BaEu2NiO5 (Immm): theory against experiment

Volume. Calculations give 14.12 Å³/atom with r²SCAN, 13.63 Å³/atom with PBEsol, 14.59 Å³/atom with MACE-MPA-0 (machine-learned potential) and 14.2 Å³/atom with r2SCAN+U. Experiment gives 14.24 Å³/atom (diffraction).